First-principles data

vdW-DF-cx run on AlPNAs (P-6m2) (remark: without LO-TO splitting) finished: top zone-centre optical mode = 462 cm-1
GGA-PBE run on cotunnite HfO2, (010) plane strained biaxially by -2% (remark: without LO-TO splitting) finished: top zone-centre optical mode = 702 cm-1 [measured: unstrained HfO2 (monoclinic, P21/c): highest zone-centre phonon = 774 cm⁻¹ (highest Raman-active mode, Raman spectroscopy)]
GGA-PBE run on beta-WSi2, (0001) plane strained biaxially by -4.5% (remark: without LO-TO splitting) finished: top zone-centre optical mode = 475 cm-1 [measured: WSi2 (I4/mmm): highest zone-centre phonon = 450 cm⁻¹ (film, Raman scattering)]
GGA-PBE run on Cd4SSeTe2 (Pm) (remark: without LO-TO splitting) finished: top zone-centre optical mode = 243 cm-1
GGA-PBEsol run on SnGe2S3 (Immm) (remark: without LO-TO splitting) finished: top zone-centre optical mode = 220 cm-1
GGA-PBEsol run on TlGaTe2 (I4/mcm), -3% strain applied along the [001] axis (remark: without LO-TO splitting) finished: top zone-centre optical mode = 225 cm-1
PET-OMAD-S (machine-learned potential) run on Ag2Se (Fm-3m), +2.4% biaxial strain in the (001) plane (remark: without LO-TO splitting) finished: top zone-centre optical mode = 94 cm-1
GGA-PBEsol run on wurtzite InP (P6_3mc) (remark: without LO-TO splitting) finished: top zone-centre optical mode = 326 cm-1 [measured: InP (zinc blende (B3), F-43m): highest zone-centre phonon = 306.9 cm⁻¹ (confocal micro-Raman)]
SevenNet-l3i5 (machine-learned potential) run on Sr2HfPbO6 (Fm-3m) (remark: without LO-TO splitting) finished: top zone-centre optical mode = 792 cm-1
PBE+D3(BJ) run on matlockite-type BiOI (remark: without LO-TO splitting) finished: top zone-centre optical mode = 429 cm-1
PET-OMAD-S (machine-learned potential) run on AgCu11Al4 (P-4m2) (remark: without LO-TO splitting) finished: top zone-centre optical mode = 281 cm-1
GGA-PBEsol run on NaTlO (P6_3mc), (0001) plane strained biaxially by -0.5% (remark: without LO-TO splitting) finished: top zone-centre optical mode = 425 cm-1
GFN1-xTB (tight binding) run on ordered Ge0.7Si0.3 (Imm2) (remark: without LO-TO splitting) finished: top zone-centre optical mode = 323 cm-1
DFT-LDA run on wurtzite AlSb (P63mc), -2.25% biaxial strain in the (10-10) plane (remark: without LO-TO splitting) finished: top zone-centre optical mode = 342 cm-1 [measured: unstrained AlSb (F-43m): highest zone-centre phonon = 319 cm⁻¹ (infrared reststrahlen reflectivity)]
PET-OMAD-S (machine-learned potential) run on Mg2Sb (Fm-3m) (remark: without LO-TO splitting) finished: top zone-centre optical mode = 176 cm-1
r²SCAN run on ordered Ge0.5Si0.5O2 (Cmmm) (remark: without LO-TO splitting) finished: top zone-centre optical mode = 906 cm-1